Simulation summary

formula	space group	system	functional	result	experiment
thorium pyrophosphate	No. 148	-	r²SCAN	mass per unit volume 3.88 g/cm³; cohesive energy per atom 6.23 eV per atom	ThP2O7 (α, cubic, Pa-3): density = 4.06 g/cm³ (powder)
CaPd3O4	Pm-3n	-	HSE	theoretical lowest direct bandgap 0.34 eV; theoretical Eg (with SOC) 0.26 eV	band gap = 0.25 eV (cubic NaPt3O4-type, ceramic, transport measurements)
Ag2 Al1 Ga1 O4	No. 164	-	r²SCAN	rigidity modulus 55 GPa; Young's modulus 148 GPa	-
BiScHfGeSe6	Pmn21	-	r2SCAN+D4	bulk modulus K 28 GPa	-
Al7 Cu1 Ge1 P8 S8 Zn7	No. 8	-	r2SCANh	theoretical Eg (with SOC) 1.62 eV; energy above the lowest-energy combination of other phases 18 meV/atom	-
Au3 Ta1 Te4	No. 215	-	r2SCAN+rVV10	volume 30.0 Å³ per atom	-
KRhP2O7	P21/c	-	HSE	theoretical lowest direct bandgap 3.74 eV	-
(0001) Ac1 La1 O3 surface	No. 156	-	r2SCAN+rVV10	surface energy 1.10 J/m^2	-
Re1 Si4 W1	No. 123	-	r²SCAN	formation energy from the elements -0.25 eV per atom	-
Cd1 Fe1 Pt2	No. 123	-	r²SCAN	magnetic moment per atom 0.00 μB per atom	-
As2 Mg1 Zr1	No. 186	compare: mixture	RPBE	Eg (RPBE) 0.00 eV	-
As6 K2 Si7	No. 12	-	r2SCAN+rVV10	bulk modulus K 33 GPa	-
Ta2S	P4/nmm	-	r2SCAN+D4	magnetic moment per atom 0.00 μB per atom	-
SrRuSi	P4/nmm	elements: metals	r2SCAN+rVV10	lowest antisite pair formation energy 4.16 eV	-
Te16 V19	No. 6	-	r2SCAN+rVV10	volume 22.2 Å³ per atom	-
cubic perovskite rubidium magnesium fluoride	No. 221	-	HSE	theoretical lowest direct bandgap 9.73 eV	-